1. AlAg [P3̄m1, trigonal], 2/2 SL: EAM (force field) (remark: doubtful: it relaxed to a cell whose proportions differ from the given one's by over 8%) atomic volume 17.0 Å3/atom [experiment: AlAg (R-3m): volume = 17.18 Å³/atom (diffraction)]
2. MgAlGaSe₄ [P2, monoclinic], 2/2 SL: PET-OMAD-S (machine-learned potential) atomic volume 24.8 Å3/atom
3. Hf₂Zr₄Pt₃Rh₃ [Pmmm, orthorhombic], 1/1 SL: DFT-PBEsol calculated bandgap 0.00 eV
4. FeCoZnSi [Pmma, orthorhombic], 2/2 SL: MS1 (remark: doubtful: it includes the strain energy of another functional's geometry) ΔH_f -0.22 eV per atom
5. Sr₃MgSe₄ [P4/mmm, tetragonal]: DFT (r2SCAN) ΔH_f -2.06 eV per atom
6. MnNbCo₄ [F4̄3m, cubic], 1/1 SL: MACE-MPA-0 (machine-learned potential) Hill shear modulus 75.97 GPa, VRH Young's modulus 197.8 GPa, highest Γ-point phonon frequency of the simulation cell 315.3 cm^-1, Poisson's ratio (Hill) 0.302, longitudinal sound velocity v_l (polycrystalline) 5.588 km/s, transverse elastic wave velocity in the polycrystal 2.975 km/s
7. NiAl2 [Fm-3m]: MACE-MPA-0 (machine-learned potential) ΔH_f -0.46 eV per atom
8. sphalerite (zinc monosulfide): DD-PBE0 calculated bandgap 3.45 eV [experiment: band gap = 3.54 eV (zincblende, 300 K, direct)]
9. CaRhSiN [P4/nmm, tetragonal]: PET-OMat-S (machine-learned potential) Hill shear modulus 51.62 GPa, VRH Young's modulus 134.8 GPa, second-order elastic constant C11 150.4 GPa, second-order elastic constant C12 76.45 GPa, second-order elastic constant C13 102.3 GPa, second-order elastic constant C33 205.2 GPa
10. Nb₂Co₄AlGa [P4/mmm, tetragonal], 1/1 SL: MACE-MPA-0 (machine-learned potential) Hill shear modulus 62.36 GPa, VRH Young's modulus 170.3 GPa, Poisson's ratio (Hill) 0.365, longitudinal sound velocity v_l (polycrystalline) 5.969 km/s, transverse elastic wave velocity in the polycrystal 2.749 km/s, Debye characteristic temperature from elastic data 391.8 K
11. HfTiCo2B6 [Amm2], 1 + 1 superlattice: PET-OMat-S (machine-learned potential) atomic volume 8.7 Å3/atom
12. cadmium monoxide [Fm3̄m, cubic]: DFT (LDA) density of states within about 0.4 eV of the Fermi energy 0.265 states/eV per atom
13. MnPdAl2 [P4/mmm]: BEEF-vdW density of states within about 0.4 eV of the Fermi energy 0.482 states/eV per atom, spin polarization P close to the Fermi level -30.57 %, highest spin moment of any atom 2.188 Bohr magnetons
14. YCo₂Si [Cmcm, orthorhombic]: SevenNet-0 (machine-learned potential) atomic volume 15.6 Å3/atom
15. BaPbTi₂S₆ [P4/mmm, tetragonal], 2/2 SL: DFT (r2SCAN) ΔH_f -1.44 eV per atom
16. Cs2AuCuSe2 [C2/m]: DFT (r2SCAN) electron effective mass m* 0.40 m_0
17. IrGeP [Pmn2₁, orthorhombic]: DFT-PBEsol calculated bandgap 0.00 eV
18. BaCo₃Pb₂ [P6/mmm, hexagonal]: PBEsol+DMFT highest long-lived on-site d-electron moment in the paramagnetic (PM) phase 0.524 Bohr magnetons, maximum short-time (τ = 0) d-shell moment 1.432 Bohr magnetons, quasiparticle mass renormalisation 2.169
19. MgPt₂Si₂ [Cmcm, orthorhombic]: SCAN (remark: doubtful: it includes the strain energy of another functional's geometry) ΔH_f -0.84 eV per atom
20. CoGe [Pnma]: hybrid DFT (HSE06) (remark: doubtful: it includes the strain energy of another functional's geometry) ΔH_f 0.06 eV per atom
21. Pt4CoNi [P4/nmm], 2 + 2 superlattice: DFT-PBEsol bulk modulus B_0 263 GPa
22. Ir₂SiGeP₂ [Pm, monoclinic], 1/1 SL: mBEEF (remark: doubtful: the cell isn't fully relaxed) atomic volume 15.1 Å3/atom
23. LaVN₂ [P4/mmm, tetragonal]: r2SCAN+rVV10 (remark: doubtful: it includes the strain energy of another functional's geometry) ΔH_f -1.45 eV per atom
24. CsRbBr₂Cl₄ [R3̄m, rhombohedral], 2/2 SL: mTASK calculated bandgap 3.72 eV
25. DyVO4 [I41/amd]: TASK highest spin moment of any atom 4.827 Bohr magnetons [experiment: ordered moment = 9 μB (for Dy, 1.85 K)]
26. InSb₂Se, two-dimensional structure: mBEEF (remark: doubtful) WF 5.69 eV
27. Sc2HfIn [P4/mmm]: DFT (r2SCAN) atomic volume 22.8 Å3/atom
28. CaScCuSe3 [P21/m]: DFT (r2SCAN) (remark: doubtful) electron effective mass m* 0.53 m_0
29. TiNbW₂C₃ [P2/m, monoclinic], 2/2 SL: DFT (r2SCAN) density ρ 11.12 g/cm^3, average distance from each atom to its closest neighbor 2.113 Å, a-axis lattice constant 5.293 Å, unit-cell parameter b 3.077 Å, lattice parameter c 10.18 Å, β (conventional cell) 101.4 °
30. HfPdNiGa [F-43m]: MS2 density of states within about 0.4 eV of the Fermi energy 0.588 states/eV per atom
31. InGaP₂ [P3m1, trigonal], 1/1 SL: GFN1-xTB (tight binding) Debye characteristic temperature from elastic data 320.5 K
32. Ca₄AgAuO₆ [C2/m, monoclinic], 2/2 SL: DFT (r2SCAN) density of states within about 0.4 eV of the Fermi energy 0.128 states/eV per atom